Simulation summary

Task: estimate the PBEsol result for SnGa6Pd8Ge (space group R3, No. 146).
Answer: V/N 15.1 Å³ per atom

Q: What does HSE06 give for Zr2Y2O7 (space group Fd-3m, No. 227) (+1.2% uniaxial strain along [001])?
A: The V/N is 13.1 Å³ per atom.

Task: estimate the r2SCAN result for SnCd2SiAs4 (space group Fmm2, No. 42).
Answer: V/N 26.1 Å³ per atom

Q: What does r2SCAN+rVV10 give for Sn4Ga3AlS4 (space group Pm, No. 6)?
A: The V/N is 24.3 Å³ per atom.

Task: estimate the r2SCAN+D3(BJ) result for CsSbN2 (space group Fd-3m, No. 227) (at 2 GPa).
Answer: V/N 21.4 Å³ per atom

Q: What does HSE12s give for Al2PtEu (space group Cmcm, No. 63)?
A: The V/N is 21.9 Å³ per atom.

Task: estimate the r2SCAN result for NiRh4La2As3 (space group P-4m2, No. 115).
Answer: V/N 18.1 Å³ per atom

Task: estimate the r2SCAN result for GaPrO3 (space group Pm-3m, No. 221).
Answer: V/N 11.4 Å³ per atom

When SiSe2 (Ibam) is measured, the volume is 28.28 Å³/atom (diffraction).
Q: What does PBEsol give for SiSe2 (space group Fd-3m, No. 227)?
A: The V/N is 49.8 Å³ per atom.

Q: What does r2SCAN+rVV10 give for SnGeSe2 (space group Pmn2_1, No. 31) (-0.5% uniaxial strain along [100])?
A: The V/N is 25.4 Å³ per atom.

Task: estimate the HSE06 result for ZnInGaSe3Te (space group P1) (+2.4% uniaxial strain along [100]).
Answer: V/N 28.2 Å³ per atom

Q: What does r2SCAN give for Cd5S2SeTe2 (space group I4mm) (at 2 GPa)?
A: The V/N is 23.6 Å³ per atom.

Experimentally, unstrained Al2Cu (I4/mcm) has a volume of 14.96 Å³/atom (diffraction).
Q: What does LDA give for θ-Al2Cu (space group I4/mcm) (-2.25% uniaxial strain along [100])?
A: The V/N is 13.9 Å³ per atom.

Q: What does PBEsol give for ZnPd2Ba (space group Pmmn, No. 59)?
A: The V/N is 22.6 Å³ per atom.

Task: estimate the PET-OMat-S (machine-learned potential) result for ZnZr6Sb2 (space group P-62m, No. 189).
Answer: V/N 22.1 Å³ per atom

Q: What does SevenNet-0 (machine-learned potential) give for AuK4H3 (space group Fmmm, No. 69)?
A: The V/N is 27.1 Å³ per atom.

Task: estimate the PBEsol result for PbSr2B3P3O15 (space group C2, No. 5).
Answer: V/N 11.7 Å³ per atom

Task: estimate the r2SCAN result for TiZrAs2Se2 (space group C2/m, No. 12).
Answer: V/N 19.4 Å³ per atom

Q: What does PBEsol give for Cu2Fe3 (space group P-3m1, No. 164)?
A: The V/N is 12.7 Å³ per atom.

In the lab, unstrained TiPdGe (P-62m) shows a volume of 15.52 Å³/atom (293 K, diffraction).
Task: estimate the HSE06 result for TiPdGe (space group P-62m) (+1% uniaxial strain along [1-100]).
Answer: V/N 15.5 Å³ per atom

Q: What does r2SCAN give for Ta5CoNb2 (space group Imm2, No. 44)?
A: The V/N is 17.0 Å³ per atom.

Task: estimate the SevenNet-l3i5 (machine-learned potential) result for chalcopyrite CdSnP2 (space group I-42d) (+1.5% biaxial strain in the (001) plane).
Answer: V/N 26.6 Å³ per atom

Q: What does r2SCAN give for MoWTa6 (space group I4/mmm, No. 139) (-0.5% biaxial strain in the (110) plane)?
A: The V/N is 17.3 Å³ per atom.

Task: estimate the SevenNet-0 (machine-learned potential) result for MnFeCo2Ni (space group Fmm2) (+1.2% biaxial strain in the (001) plane) (remark: doubtful: it relaxed to a cell whose proportions differ from the given one's by over 8%).
Answer: V/N 11.0 Å³ per atom

Task: estimate the r2SCAN result for BiSnIn2Au (space group P3m1, No. 156).
Answer: V/N 27.4 Å³ per atom

Q: What does PBEsol give for Li3RbS2 (space group C2/m, No. 12)?
A: The V/N is 20.1 Å³ per atom.

As measured, PdS2 (Pbca) at ambient pressure has a volume of 18.99 Å³/atom (diffraction).
Q: What does rMS-RPBEl give for pyrite-type PdS2 (at 4 GPa)?
A: The V/N is 16.8 Å³ per atom.

Q: What does PBEsol give for ZnMgO2 (space group P3m1, No. 156)?
A: The V/N is 11.9 Å³ per atom.

Task: estimate the r2SCAN+D3(BJ) result for C6H3Cl3 (space group C2/c, No. 15) (-0.8% biaxial strain in the (001) plane).
Answer: V/N 14.3 Å³ per atom

In the lab, SnPt (P63/mmc) shows a volume of 19.78 Å³/atom (diffraction).
Task: estimate the HSE06 result for SnPt (space group Pm-3m, No. 221).
Answer: V/N 18.5 Å³ per atom

Q: What does rev-vdW-DF2 give for As2STe2 (space group R-3m, No. 166)?
A: The V/N is 25.6 Å³ per atom.

Q: What does r2SCAN give for Mo2Ta4ZrHfC6 (space group Pm, No. 6) (-1.5% biaxial strain in the (010) plane)?
A: The V/N is 12.2 Å³ per atom.